Simulation summary

formula; symmetry; case; experiment; method; remark; result
Ge2N2O; Cmc21; +2% biaxial strain in the (001) plane; -; DFT-PBE; -; "distance from germanium to the furthest atom in its first coordination sphere 1.872 Å; strain perpendicular to the (001) plane -0.470 %"
Ti4S7Se; R3m; -; -; DFT-PBE; -; bulk modulus 43 GPa
NbBi2O6; Pbca; at 5 GPa; NbBi2O6 (Pbca) at ambient pressure: volume 13.63 Å³/atom (295 K, diffraction); CHGNet 0.3.0 (machine-learned potential); -; mean atomic volume 13.4 Å³/atom
Ni3PtRu3Ge4; P3m1; -; -; DFT-PBEsol; -; density of states within about 0.4 eV of the Fermi energy 0.716 states/eV per atom
tin(IV) oxide; P6222; -; SnO2 (tetragonal, P42/mnm): density 6.9 g/cm³; DFT-PBEsol; -; "density 3.691 g/cm3; mean NN distance 1.934 Å; a-axis length 5.973 Å; lattice constant c 6.583 Å; average of the 4 shortest interatomic distances from the Sn site 1.934 Å"
Mo4Se3Te5; Pm; -; -; rev-vdW-DF2; -; theoretical energy gap 0.63 eV
Sn2Pb3S5; C2/m; [100], [010] shear strain component = +3.38%; -; rSCAN; doubtful: the gap is so narrow that the bands may be crossed or inverted; theoretical energy gap 0.13 eV
Ga6SbPTe4; C2/m; -; -; DFT-PBE; -; E_f -0.13 eV per atom
θ-aluminum(III) oxide; -; -; -; optB88-vdW; -; directionally averaged hole effective mass (harmonic mean) 3.972 m_e
TaZrHfN3; P3m1; -; -; PET-OMat-S (machine-learned potential); -; bulk modulus 269 GPa
IrRhPt6; P-6m2; -; -; WC; -; density of states within about 0.2 eV of the Fermi energy 1.855 states/eV per atom
SnPbSTe; R3m; at a pressure of 1 GPa; -; PET-OMAD-S (machine-learned potential); -; softest optical mode frequency at q = 0 (negative if unstable) 54.41 cm⁻¹